| Compound | Symmetry | measured | Functional | Result |
|---|---|---|---|---|
| A15 Nb3Ge | Pm-3n | a = 5.195 Å (A15, neutron irradiated to 6.5e19 n/cm2, mostly amorphized, X-ray diffraction) | hybrid DFT (HSE06) | lattice constant a 5.129 Å |
| copper metaborate CuB2O4 | - | a = 11.484, c = 5.62 Å (diffraction) | revPBE | lattice constant a 11.668 Å; lattice constant c 5.733 Å |